Calculated properties

Within r2SCAN meta-GGA, tetragonal Pb2CdSeTe2 (I-4m2, no. 119) (lattice fixed to that of CdHg2SeTe2) is found to have an avg. NN distance r_NN of 2.718 angstrom and a mean bond length between the Pb site and its 4 nearest neighbours of 2.850 angstrom.
Within GGA-PBEsol, trigonal MgCO3 (magnesium carbonate) (P321, no. 150) (-2% uniaxial strain parallel to [0001]) is found to have a V/N of 9.3 Å³ per atom. Experiment gives unstrained MgCO3 (R-3c) a volume of 9.30 Å³/atom (diffraction).
tetragonal GaAu2CdBa (I-4m2, no. 119) was studied in HSE12, where its calculated E_g equals 0.00 eV.
Within r2SCAN meta-GGA, orthorhombic AlIn3As2Sb2 (Cmm2, no. 35) (-1% uniaxial strain parallel to [010]) is found to have an E_strain of 0.724 meV/atom and a tension-positive uniaxial stress of -0.769 GPa.
rhombohedral SnIn5Ni6 (R32, no. 155) ([0001]–[1-100] shear strain: +1.5%) was studied in AM05, where its density of states within about 0.4 eV of the Fermi energy equals 0.544 states/eV per atom.
Within HSE06 hybrid DFT, monoclinic MoCa3O6 (C2/m, no. 12) is found to have a density ρ of 3.969 g/cm3, an avg. NN distance r_NN of 2.030 angstrom, a lattice parameter along the a axis of 9.706 angstrom, a b-axis lattice constant of 5.712 angstrom, a unit cell dimension c of 5.653 angstrom and an interaxial angle β in the conventional cell of 123.5 degrees.
Within r2SCAN meta-GGA, TaPt5 (Cmmm) is found to have a lowest ω_opt(Γ) (< 0 if imaginary) of 91.59 cm-1.
BaGe2 (R-3m) was studied in SCAN, where its V/N equals 29.4 Å³ per atom. When BaGe2 (I41/amd) is measured, the volume is 27.76 Å³/atom (diffraction).